{"formula": "NaTiV2O6", "sg": "Cm, monoclinic", "xc": "SevenNet-l3i5 (machine-learned potential)", "average volume per atom [Å^3/atom]": 12.9}
{"formula": "Co2CuAl2", "sg": "R-3m, rhombohedral", "case": "under biaxial strain of -2.4% in the (0001) plane", "xc": "PET-OMat-S (machine-learned potential)", "average volume per atom [Å^3/atom]": 12.2}
{"formula": "Ru3Cu", "sg": "Pmm2, orthorhombic", "xc": "PBEsol", "average volume per atom [Å^3/atom]": 13.0}
{"formula": "ordered Rb0.6Na0.4Br", "sg": "I4/mmm, tetragonal", "case": "P = 6 GPa", "xc": "PBE", "average volume per atom [Å^3/atom]": 29.2}
{"formula": "PtMoSe4", "sg": "P2/m", "xc": "vdW-DF2", "average volume per atom [Å^3/atom]": 25.1}
{"formula": "ordered Si0.5Sn0.5", "sg": "P6_3mc, hexagonal", "case": "-1% uniaxial strain parallel to [1-100]", "xc": "PET-MAD-S 1.6 (machine-learned potential)", "average volume per atom [Å^3/atom]": 27.3}
{"formula": "MgIr2Si", "sg": "Fm-3m, cubic", "xc": "vdW-DF-cx", "average volume per atom [Å^3/atom]": 13.5}
{"formula": "C54 TiSi2", "xc": "PBE", "average volume per atom [Å^3/atom]": 14.2, "measured": "volume = 14.14 Å³/atom (diffraction)"}